Computed values

## SiO2 (Ima2), biaxial ε∥ = -0.8%, (001) plane
DFT-PBEsol results
volume: 17.9 Å³/atom
experiment: unstrained SiO2 (P3221): volume = 13.03 Å³/atom (diffraction)

## RuFe3Si4 (R3), biaxial ε∥ = -0.5%, (0001) plane
mBJ results
calculated smallest direct gap: 0.342 eV

## Sn3Si2GeO12 (P2), at p = 5 GPa
DFT-r2SCAN results
electron effective mass: 0.38 m_e

## C (R-3)
PET-MAD-S 1.6 (machine-learned potential) results
lowest optical phonon at the zone centre (negative if imaginary): 760.0 cm⁻¹

## Ta3Nb4VN8 (Cm), -1.2% biaxial strain in the (001) plane
DFT-r2SCAN results
volume: 10.4 Å³/atom

## HfNbO4 (Pmmn), at p = 8 GPa
BLYP results
volume: 11.1 Å³/atom

## InGa3As3Sb (Pmm2)
DFT-PBEsol results
calculated band gap: 0.00 eV

## GeSi3 (P-6m2), +0.75% biaxial strain in the (11-20) plane
DFT-HSE06 results
calculated smallest direct gap: 1.372 eV

## ordered Al0.75In0.25P (P-43m), uniaxial [001] strain of +1%
PET-OMAD-S (machine-learned potential) results
volume: 21.6 Å³/atom

## ordered Hf0.5Ti0.5Si2 (Amm2), ε = +1.5% along [100], all other strain components zero
DFT-PBEsol results
density of states within about 0.2 eV of the Fermi level: 0.240 states/eV per atom
energy relative to the unstrained cell: 2.850 meV/atom
uniaxial stress, positive in tension: 4.403 GPa

## ordered MoSe1.5Te0.5 (P3m1), biaxial ε∥ = +2.4%, (0001) plane
PBE+D3(BJ) results
energy relative to the unstrained cell: 14.09 meV/atom
mean in-plane stress, positive in tension: 4.480 GPa

## WTaGeSi3 (Cm)
DFT-r2SCAN results
mean distance from the Ta site to its 10 nearest neighbours: 2.694 Å

## W5Mo2N7 (P-6m2)
DFT-r2SCAN results
volume: 10.2 Å³/atom

## TaVMo2Se8, sheet
DFT-r2SCAN results
magnetic moment: 0.16 μB/atom

## BaTiO3 (Amm2), uniaxial [001] strain of +0.75%
DFT-PBEsol results
energy relative to the unstrained cell: 0.295 meV/atom
uniaxial stress, positive in tension: 1.261 GPa

## KYSn2O6 (P4/mmm)
HSE06@PBE results
calculated band gap: 3.21 eV

## ordered GaSe0.625S0.375 (Cm)
DFT (LDA) results
remark: doubtful: it includes the strain energy of another functional's geometry
formation energy: -0.60 eV/atom

## BiSb (F-43m)
DFT-PBEsol results
density: 6.312 g/cm³
mean distance to the nearest neighbour: 3.046 Å
lattice constant a: 7.034 Å
shortest distance from Bi to another atom: 3.046 Å
experiment: BiSb (R-3m): density = 8.392 g/cm³ (284.15 K, specific gravity of Bi-Sb alloy)

## FeCoAs2 (Pmn21)
DFT-PBEsol results
remark: doubtful
density of states within about 0.2 eV of the Fermi level: 0.357 states/eV per atom

## MnZnTe2 (R-3m), uniaxial [0001] strain of +1.6%
CHGNet 0.3.0 (machine-learned potential) results
volume: 24.6 Å³/atom

## Ti4AlN3 (P63/mmc), -1.6% biaxial strain in the (0001) plane
DFT-PBEsol results
energy relative to the unstrained cell: 8.373 meV/atom
mean in-plane stress, positive in tension: -7.984 GPa

## Ag2PbO2 (C2/c)
DFT-r2SCAN results
lattice constant a: 8.671 Å
lattice constant b: 8.897 Å
lattice constant c: 6.089 Å
density: 8.547 g/cm³
mean distance to the nearest neighbour: 2.124 Å
β of the conventional cell: 131.2 °
experiment: b = 8.704 Å (crystal structure refinement, on the paper's own axes)

## TaNb3As2Sb2 (Pmm2)
DFT-r2SCAN results
lowest optical phonon at the zone centre (negative if imaginary): 57.53 cm⁻¹

## ordered InAs0.25Sb0.75 (P-43m)
DFT-r2SCAN results
formation energy: -0.27 eV/atom